r²SCAN+rVV10 run on tetragonal potassium copper chloride K4Cu3Cl8 (I4/mmm, No. 139) finished: volume = 26.3 Å³ per atom
r²SCAN+rVV10 run on FeNiSb2 (P-3m1) finished: volume = 17.9 Å³ per atom
r²SCAN+U run on K3NiF6 (P21/c) finished: volume = 15.8 Å³ per atom
r2SCAN meta-GGA run on monoclinic yttrium iron gallium carbide Y2Fe2Ga2C (C2/m, No. 12) finished: volume = 16.8 Å³ per atom
GGA-PBE run on pyrite IrS2 finished: volume = 15.8 Å³ per atom; vs expt.: IrS2 (Pnma): volume = 16.54 Å³/atom (diffraction)
GGA-PBE run on Cs2Ca8Pb3Bi2 (I4/mmm) finished: volume = 40.8 Å³ per atom
GGA-PBEsol run on orthorhombic TlPO4 (Cmcm, No. 63) finished: volume = 13.2 Å³ per atom; vs expt.: volume = 12.73 Å³/atom (diffraction)
r²SCAN+D4 run on monoclinic Al(OH)3·H2O (Pc, No. 7) finished: volume = 6.5 Å³ per atom
r²SCAN+rVV10 run on monoclinic iridium tantalum telluride IrTaTe4 (C2/m, No. 12) finished: volume = 27.0 Å³ per atom
r2SCAN meta-GGA run on orthorhombic HoPd2Cu2In intermetallic (Imm2, No. 44), spin-unpolarized finished: volume = 16.5 Å³ per atom
GGA-PBE run on rhombohedral FeTeCl7 (R3m, No. 160) finished: volume = 38.4 Å³ per atom; vs expt.: FeTeCl7 (P1): volume = 29.35 Å³/atom (diffraction)
GGA-PBEsol run on triclinic VMnO3F3 (P1, No. 1) finished: volume = 11.2 Å³ per atom
r2SCAN meta-GGA run on CsTlO2 (R-3m) finished: volume = 18.3 Å³ per atom
r²SCANh run on rhombohedral sodium indium oxide NaInO2 (R-3m, No. 166) finished: volume = 12.3 Å³ per atom
GGA-PBE run on cubic scandium zinc aluminum oxide Sc6ZnAlO2 (Fm-3m, No. 225) finished: volume = 16.8 Å³ per atom
r²SCAN+rVV10 run on monoclinic lead platinum bromide Pb2PtBr6 (P21/c, No. 14) finished: volume = 30.7 Å³ per atom
r2SCAN meta-GGA run on tetragonal rubidium bismuth copper fluoride RbBiCu2F8 (I422, No. 97) finished: volume = 14.9 Å³ per atom
r2SCAN meta-GGA run on GdAlF6 (Fm-3m) finished: volume = 16.3 Å³ per atom
r2SCAN meta-GGA run on triclinic BiAsO3 (P-1, No. 2) finished: volume = 15.5 Å³ per atom
r2SCAN meta-GGA run on hexagonal LaNi3CuZn intermetallic (P-6m2, No. 187) finished: volume = 14.8 Å³ per atom
r²SCAN+rVV10 run on SrRe2O8 (I4/m) finished: volume = 19.9 Å³ per atom
r2SCAN meta-GGA run on monoclinic KSbP2O8 (C2/m, No. 12) finished: volume = 14.2 Å³ per atom
GGA-PBE run on orthorhombic Rb2SiO3 (Cmcm, No. 63) finished: volume = 19.1 Å³ per atom; vs expt.: Rb2SiO3 (P21/c): volume = 19.01 Å³/atom (diffraction)
r2SCAN meta-GGA run on orthorhombic Na2KBO3 (Pmmn, No. 59) finished: volume = 15.5 Å³ per atom; vs expt.: volume = 13.45 Å³/atom (diffraction)
r²SCAN+rVV10 run on ScSiSe3 (P-31m) finished: volume = 24.4 Å³ per atom
HSE06+D3 run on RbLa2I4Br (I4/mcm) finished: volume = 34.5 Å³ per atom
r2SCAN meta-GGA run on hexagonal Sc2Al intermetallic (P-62c, No. 190) finished: volume = 21.8 Å³ per atom
r²SCAN+rVV10 run on orthorhombic magnesium manganese telluride Mg3MnTe4 (Pnma, No. 62) finished: volume = 33.2 Å³ per atom
r2SCAN meta-GGA run on tetragonal Nb2CoNiSn2 intermetallic (P-4m2, No. 115) finished: volume = 17.6 Å³ per atom
r2SCAN meta-GGA run on orthorhombic VMnBO4 (Pnma, No. 62) finished: volume = 9.8 Å³ per atom
GGA-PBE run on hexagonal protactinium platinum silicide PaPtSi (P-6m2, No. 187) finished: volume = 19.6 Å³ per atom
r2SCAN meta-GGA run on TlReO4 (I41/a) finished: volume = 18.2 Å³ per atom; vs expt.: TlReO4 (P21/c): volume = 18.22 Å³/atom (diffraction)